DFT results

Calculations on Fe2MnGa (No. 225) with r2SCAN meta-GGA (remark: in its own antiferromagnetic order) yield a magnetic moment of 0.00 μB per atom.
With optB88-vdW, we obtain for B33 ZrNi a longitudinal speed of sound of 5.11 km/s, a transverse speed of sound of 2.27 km/s and a Debye temperature of 294 K. Experimentally, it has a Debye temperature of 270 K (CrB type).
Calculations on schreibersite (triiron phosphide) with BEEF-vdW yield a lattice constant a of 9.114 Å and a lattice constant c of 4.398 Å. When Fe3P (I-4) is measured, a = 9.1, c = 4.45 Å (tetragonal).
With HSE06+D3, we obtain for fluorite cadmium fluoride (No. 225) a volume of 13.0 Å³ per atom. Experimentally, it has a volume of 13.03 Å³/atom (diffraction).
Calculations on GaF3 (R-3c) with r2SCAN+D4 yield a lattice constant a of 4.886 Å and a lattice constant c of 13.107 Å. In experiments on GaF3 (R-3c), a = 5, c = 12.97 Å (VF3 type).
With AM05, we obtain for crednerite CuMnO2 (remark: in its own antiferromagnetic order) a magnetic moment of 0.00 μB per atom.
With HSE06 hybrid DFT, we obtain for Rb4Ge(P2Se6)2 (No. 29) a volume of 33.3 Å³ per atom. When it is measured, the volume is 30.18 Å³/atom (293 K, diffraction).
Calculations on TlAsSe2 (No. 14) with GGA-PBE yield a volume of 30.4 Å³ per atom. Experiment gives TlAsSe2 (P21/c) a volume of 27.29 Å³/atom (293 K, diffraction).
Calculations on columbite-type magnesium niobate with HSE06 hybrid DFT yield a lattice constant a of 14.198 Å, a lattice constant b of 5.710 Å and a lattice constant c of 5.018 Å. When it is measured, a = 14.188, b = 5.7, c = 5.033 Å (diffraction, on the paper's own axes).
With r2SCAN with independent particles and HSE06's gap, at long wavelengths, we obtain for perovskite praseodymium scandate (on the r2SCAN structure) a refractive index of 2.04 and a birefringence of 0.0452. As measured, PrScO3 (Pnma) has a refractive index of 2.15 (film, at 400 nm, ellipsometry).
With PBE0, we obtain for gallium nitride a volume of 11.4 Å³ per atom. In experiments on GaN (P63mc), the volume is 11.52 Å³/atom (diffraction).
With BLYP, we obtain for danburite (CaSi2B2O8) a formation energy of -2.84 eV per atom.
Calculations on B2 cesium chloride with r2SCAN+D4 yield a longitudinal speed of sound of 2.93 km/s, a transverse speed of sound of 1.69 km/s and a Debye temperature of 170 K. In the lab, it shows a longitudinal speed of sound of 2.809 km/s (CsCl type, 298 K, Hill average from single-crystal constants, ultrasonic pulse), a transverse speed of sound of 1.586 km/s (CsCl type, 298 K, Hill average from single-crystal constants, ultrasonic pulse) and a Debye temperature of 166 K.
Calculations on orthorhombic europium(III) fluoride with HSE06+D3 yield a computed band gap of 5.06 eV.
With r2SCAN+U, we obtain for copper metaborate CuB2O4 a lattice constant a of 11.491 Å and a lattice constant c of 5.627 Å. In the lab, it shows a = 11.497, c = 5.629 Å (single crystal, 298 K, single-crystal X-ray diffraction).
With AM05, we obtain for B20 RuGe a computed least direct gap of 0.26 eV. Experiment gives RuGe (P213) a band gap of 0.15 eV (B20 cubic, ceramic, electrical resistivity).
With r2SCAN+D3, we obtain for rock-salt strontium oxide (No. 225) an isotropic shear modulus of 61.5 GPa, an isotropic Young's modulus of 152 GPa, an isotropic Poisson's ratio of 0.238, an elastic constant C11 of 193 GPa, an elastic constant C12 of 48.6 GPa and an elastic constant C13 of 48.6 GPa. In experiments on it, the shear modulus is 60.7 GPa (240 K, Hill average of single-crystal elastic constants), the Young's modulus is 143 GPa (cubic, polycrystal, 293 K, isotropic average from single-crystal data), the Poisson's ratio is 0.21 (cubic, 293 K, polycrystal average from single-crystal data), the C11 is 170 GPa (298 K) and the C12 is 46 GPa (298 K).
With optB86b-vdW, we obtain for CeRu4P12 (Im-3) a volume of 15.4 Å³ per atom.
Calculations on calcite-type cobalt carbonate with RPBE, Reuss's bound, as under hydrostatic pressure yield a bulk modulus of 94 GPa. In experiments on CoCO3 (R-3c), the bulk modulus is 125 GPa (calcite structure, powder, 300 K, high-pressure energy-dispersive XRD).
Calculations on tellurobismuthite (bismuth telluride) with r2SCAN meta-GGA yield a volume of 36.5 Å³ per atom. When it is measured, the volume is 33.95 Å³/atom (diffraction).
With LAK, we obtain for triclinic thallium antimony sulfide (on the r2SCAN+rVV10 structure) (remark: it relaxed far from the starting structure) a computed least direct gap of 1.80 eV. Experiment gives it a smallest direct gap of 1.69 eV (300 K, reflectivity).
Calculations on Ba3Er2P4S16 (No. 60) with GGA-PBEsol (remark: 4f levels left out) yield a computed least direct gap of 2.27 eV.
With DD-RSH-CAM with spin-orbit coupling, we obtain for alpha-gallium telluride (on the r2SCAN+rVV10 structure) a computed band gap of 1.83 eV. Experiment gives it a band gap of 1.66 eV (298 K).
Calculations on Hf3Ge2 (No. 127) with HSE06 hybrid DFT yield a lattice constant a of 7.086 Å and a lattice constant c of 3.715 Å. Experimentally, it has a = 7.06, c = 3.72 Å (U3Si2 type).
Calculations on monazite lanthanum phosphate with DFT-LDA yield an elastic constant C33 of 210 GPa, an elastic constant C44 of 49.6 GPa and an elastic constant C66 of 48.5 GPa.
Calculations on hexagonal cerium(III) oxide with B3LYP yield a computed band gap of 3.33 eV. When Ce2O3 (P-3m1) is measured, the optical gap is 2.4 eV (at an unstated temperature, on a single crystal).
Calculations on titanium nitride with HSE06+D3 (remark: the same as its TO mode, since it is a metal in this method) yield a LO phonon at Γ of 588 cm⁻¹.
Calculations on monoclinic thallium gallium diselenide (on the r2SCAN+rVV10 structure) with an optimally tuned hybrid with spin-orbit coupling yield a computed band gap of 1.91 eV. In experiments on it, the band gap is 1.93 eV (indirect).
With r2SCAN0, we obtain for beta-cadmium diphosphide a formation energy of -0.23 eV per atom.
Calculations on rock-salt potassium bromide (No. 225) with RPBE yield a bulk modulus of 11 GPa. Experiment gives KBr (Fm-3m) a bulk modulus of 14.64 GPa (NaCl structure, ultrasonic).
With vdW-DF3-opt2, we obtain for CsCl-type GdRh a spin moment of Gd of 6.95 μB and a spin moment of Rh of 0.07 μB.
With r2SCAN+D3, we obtain for rock-salt AgF (Fm-3m) (remark: the same as without the splitting, since it is a metal in r²SCAN+D3) a highest phonon at Γ with LO-TO splitting of 202 cm⁻¹. Experiment gives AgF (Fm-3m) a zone-centre LO phonon of 9.6 THz (NaCl structure).